Computed values

Compound	Space group	System	Functional	Calculated band gap [eV]	expt.
rock-salt SrO	Fm-3m	-	MS2	3.61	band gap 6.0 eV
russellite BWO	-	at the r²SCAN equilibrium geometry	HSE06 hybrid DFT	3.37	-
Aurivillius-phase strontium bismuth niobate	Cmc2_1	at the r²SCAN equilibrium geometry	PBEsol with its own U and V	3.04	band gap 3.43 eV (powder, UV-visible absorption edge)
tin selenohypodiphosphate	P2_1/c	using the r2SCAN-rVV10 relaxed structure	G0W0@r²SCAN	1.99	band gap 1.73 eV (single crystal)
Ba5Ta4O15	P-3m1	on the r2SCAN structure	QSGW with the vertex	5.90	band gap 3.98 eV (powder, UV-vis diffuse reflectance)
mercury dichloride	Pnma	using the r2SCAN-rVV10 relaxed structure	CAM-B3LYP	7.11	band gap 4.4 eV
Bi2Cl3Cs3I6	P-3m1	-	r²SCAN+D3	2.32	band gap 2.07 eV
table salt	-	at the r²SCAN equilibrium geometry	evGW0	8.99	band gap 8.97 eV
cubic sodium chlorate	-	-	BLYP	5.45	-
γ-Si3N4	Fd-3m	on the r2SCAN structure	B3LYP	5.32	band gap 4.8 eV (c (cubic))
chalcopyrite-type ZGP	-	-	PBE0	2.58	band gap 2.2 eV (chalcopyrite, 0 K, direct)
Cl2NbS2	C2/m	using the r2SCAN-rVV10 relaxed structure	QSGW	3.38	band gap 1.89 eV (single crystal, 298 K, indirect, optical absorption)
trippkeite (copper(II) metaarsenite)	-	-	DFT (PBEsol)	0.89	-
epsilon-iron monosilicide	P2_13	-	PBE0	0.98	band gap 0.06 eV (ε, B20)
rutile stannic oxide	-	-	r²SCANh	2.79	band gap 3.5 eV (approximate)
Cu3SbSe4	I-42m	at the r²SCAN equilibrium geometry	HSE06 hybrid DFT	0.00	band gap 0.31 eV (300 K, reported gaps scatter widely, probably defects, absorption)